First-principles data

As measured, unstrained V3Ge (Pm-3n) has a volume of 13.61 Å³/atom (diffraction). According to vdW-DF3-opt1, A15 V<sub>3</sub>Ge (Pm-3n) (+1.5% axial strain in the [110] direction) has an average volume per atom of 13.1 Å3/atom.

According to vdW-DF-cx, trigonal Zn<sub>2</sub>MgO<sub>3</sub> (P-3m1) has an average volume per atom of 9.8 Å3/atom.

At the TM level, orthorhombic Li<sub>2</sub>SiTe<sub>3</sub> (Imm2) shows an average volume per atom of 28.5 Å3/atom.

Experiment gives BP (F-43m) a volume of 11.68 Å³/atom (diffraction). According to DFT (PBEsol), zinc-blende boron phosphide (F-43m) has an average volume per atom of 11.5 Å3/atom.

At the r2SCAN+D3(BJ) level, monoclinic C<sub>10</sub>H<sub>10</sub>Br<sub>6</sub>IN<sub>2</sub>P (C2/m) shows an average volume per atom of 16.0 Å3/atom.

In the lab, unstrained C10H7N3 (P-1) shows a volume of 10.36 Å³/atom (114 K, diffraction). At the PET-MAD-S 1.6+D3(BJ) (machine-learned potential) level, C10H7N3 (P-1) (+2.4% biaxial strain in the (010) plane) shows an average volume per atom of 10.5 Å3/atom.

According to r2SCAN meta-GGA, orthorhombic CuAlBaS<sub>3</sub> (Cmcm) has an average volume per atom of 20.1 Å3/atom.

At the r2SCAN meta-GGA level, monoclinic W<sub>4</sub>Zn<sub>3</sub>MgSe<sub>16</sub> (C2) shows an average volume per atom of 25.1 Å3/atom.

At the DFT (PBEsol) level, U2Hf (P6/mmm) shows an average volume per atom of 19.6 Å3/atom.

At the SOGGA level, monoclinic CdSbTe<sub>2</sub>Cl (C2/m) shows an average volume per atom of 29.7 Å3/atom.

According to r2SCAN meta-GGA, orthorhombic GaZr<sub>5</sub>HfSb<sub>2</sub> (Amm2) has an average volume per atom of 21.9 Å3/atom.

At the r2SCAN meta-GGA level, Cd2Hg4S3Se3 (Cm) shows an average volume per atom of 27.6 Å3/atom.

Measurements on Li2O (Fm-3m) find a volume of 8.18 Å³/atom (diffraction). At the DFT-LDA level, antifluorite lithia shows an average volume per atom of 7.8 Å3/atom.

At the r2SCAN meta-GGA level, YbRuSe3 (Pnma) shows an average volume per atom of 20.7 Å3/atom.

Experimentally, unstrained K2BaMnV2O8 (P-3m1) has a volume of 15.02 Å³/atom (293 K, diffraction). According to MACE-MPA-0 (machine-learned potential), K2BaMnV2O8 (P-3m1) (+1% biaxial strain in the (11-20) plane) has an average volume per atom of 15.8 Å3/atom.

According to DFT (PBEsol), rhombohedral AgF<sub>2</sub>H (R-3m) has an average volume per atom of 13.8 Å3/atom.